DFT results

crystal & symmetry & system & functional & remark & result & experiment \\
\hline
LaNdTe$_6$ & - & 2D slab & hybrid DFT (HSE06) & - & magnetic moment per atom 0.38 Bohr magnetons per atom & - \\
Mn6SnGeC2 & P4/mmm & - & DFT (PBEsol) & - & length of lattice vector a 3.793 Å; lattice constant c 7.588 Å; D$_{calc}$ 8.289 g/cm^3; mean nearest-neighbour (NN) spacing 2.048 Å; shortest Mn–X distance (X in the first shell) 1.895 Å; largest Mn–ligand distance in the first coordination shell 1.899 Å & - \\
RuSrO$_3$ & I4/mcm & ε_[110] = -1.2%, uniaxial & DFT (LDA) & - & average volume per atom 11.5 Å³ per atom & unstrained RuSrO3 (Pnma): volume = 12.08 Å³/atom (diffraction) \\
AlZr$_6$SiC$_4$ & P-6m2 & in the unit cell of Ti$_6$AlSiC$_4$ & DFT (r2SCAN) & - & electronic DOS in a window of about ±0.4 eV centered on the Fermi energy 0.299 states/eV per atom & - \\
Cr2Tl & I4/mmm & +1.5% uniaxial strain along [001] & SevenNet-0 (machine-learned potential) & - & average volume per atom 16.3 Å³ per atom & - \\
MnN & Fm-3m & - & MACE-MPA-0 (machine-learned potential) & not the ground state & average volume per atom 9.1 Å³ per atom & - \\
Ga$_4$InAlP$_4$As$_2$ & Cm & +2% (100) biaxial strain & PBE+D4 & - & hole conductivity effective mass (directional harmonic mean) 0.176 mₑ & - \\
SiGe & R3m & +1% (0001) biaxial strain & Tersoff (force field) & - & average volume per atom 21.6 Å³ per atom & - \\
Ru$_2$TaTi & P4/mmm & in the unit cell of TiWRu$_2$ & WC & - & electronic DOS in a window of about ±0.2 eV centered on the Fermi energy 0.770 states/eV per atom; mean Fermi speed 4.210 10⁵ m/s & - \\
MgCu4O5 & P63mc & - & SevenNet-l3i5 (machine-learned potential) & doubtful: it relaxed to a cell whose proportions differ from the given one's by over 8%; without LO-TO splitting & highest phonon wavenumber at q = 0 (without LO–TO splitting) 536 1/cm & - \\
Sn3SiO8 & Pmmm & -2% biaxial strain in the (010) plane & PET-OMat-S (machine-learned potential) & - & strain-induced change in total energy 14.14 meV atom⁻¹; average in-plane normal stress (+ tensile, − compressive) -10.30 GPa & - \\
ferroelectric orthorhombic HfO$_2$ & - & at 8 GPa & DFT (PBE) & - & length of lattice vector a 5.227 Å; cell length b 5.014 Å; lattice constant c 5.035 Å; D$_{calc}$ 10.60 g/cm^3; mean nearest-neighbour (NN) spacing 2.058 Å & HfO2 (phase not stated) at ambient pressure: density = 10 g/cm³ \\
CdZnSe$_2$ & P3m1 & +2.4% (0001) biaxial strain & DFT (PBE) & - & electron effective mass 0.07 mₑ & - \\
CaSrO$_2$ & R-3m & ε_[0001] = +1.2%, uniaxial & rigid-ion Morse (force field) & - & strain-induced change in total energy 0.652 meV atom⁻¹; uniaxial stress (tension positive) 1.197 GPa & - \\
BSb & I4/mmm & - & DFT (LDA) & doubtful & electronic DOS in a window of about ±0.4 eV centered on the Fermi energy 0.402 states/eV per atom & - \\
YScN$_2$ & C2/m & - & vdW-DF & doubtful: it includes the strain energy of another functional's geometry & E$_f$ -2.05 eV per atom & - \\
Na2GaAlO4 & P-3m1 & - & DFT (PBEsol) & - & calculated E$_g$^dir 1.477 eV & - \\
GeC$_5$ & P3m1 & +2.4% (0001) biaxial strain & DFT (r2SCAN) & - & electron effective mass 0.42 mₑ & - \\
PbTiCa$_2$O$_6$ & P4/mmm & - & DFT (PBE) & - & D$_{calc}$ 5.297 g/cm^3; mean nearest-neighbour (NN) spacing 2.130 Å; length of lattice vector a 4.079 Å; lattice constant c 8.124 Å; mean distance between the calcium site and the 12 closest atoms 2.883 Å & - \\
Al$_2$GaSb$_3$ & I-4m2 & - & HSE06@PBE & - & calculated electronic band gap 1.31 eV & - \\
WRu3O8 & C2/m & -3% biaxial strain in the (010) plane & DFT (PBEsol) & - & length of lattice vector a 9.196 Å; cell length b 5.997 Å; lattice constant c 4.596 Å; D$_{calc}$ 8.059 g/cm^3; mean nearest-neighbour (NN) spacing 1.945 Å; shortest O–X distance (X in the first shell) 1.939 Å & - \\
Au$_5$Sr & P6/mmm & - & vdW-DF2 & - & E$_f$ -0.52 eV per atom & - \\
PtRhNb$_6$ & P4/mmm & - & PET-MAD-S 1.6 (machine-learned potential) & - & E$_f$ -0.17 eV per atom & - \\
Sn$_4$Ni$_4$CuAg$_7$ & Pm & - & MACE-MPA-0 (machine-learned potential) & - & E$_f$ 0.02 eV per atom & - \\
GaInAsSb & Pm & -4.5% (010) biaxial strain & DFT (PBEsol) & - & average volume per atom 26.9 Å³ per atom & - \\
HfZr2Al & Fm-3m & - & DFT (PBE) & - & frequency of the lowest Γ-point optical mode (negative values denote imaginary frequencies) 111.9 1/cm & - \\
Ti$_3$ZrN$_4$ & Pm-3m & [001] axis strained by +2%, remaining dimensions unchanged & RPBE & - & electronic DOS in a window of about ±0.2 eV centered on the Fermi energy 0.462 states/eV per atom; strain-induced change in total energy 5.473 meV atom⁻¹; uniaxial stress (tension positive) 8.040 GPa & - \\
SnCrCuS$_4$ & Imma & under +3% shear between [100] and [001] & DFT (PBEsol) & - & largest on-site spin moment 2.516 μB; strain-induced change in total energy 2.615 meV atom⁻¹; shear stress 1.520 GPa & - \\
cubic AlN & F-43m & ε_[111] = -0.75%, uniaxial & PBE+D4 & without LO-TO splitting & highest phonon wavenumber at q = 0 (without LO–TO splitting) 667 1/cm & AlN (F-43m): highest zone-centre phonon = 646 cm⁻¹ (film, infrared spectroscopic ellipsometry) \\
Si2GeSn & Pmm2 & +3% biaxial strain in the (001) plane & DFT (PBEsol) & - & calculated electronic band gap 0.00 eV & - \\
ZnMgO$_2$ & P3m1 & 25% unlike-species pairs, P3m1 ordering & PBE+D3(BJ) & - & average volume per atom 12.0 Å³ per atom & - \\
Ni$_{17}$Ca$_5$Ge$_8$ & Amm2 & - & DFT (PBE) & - & average volume per atom 15.2 Å³ per atom & - \\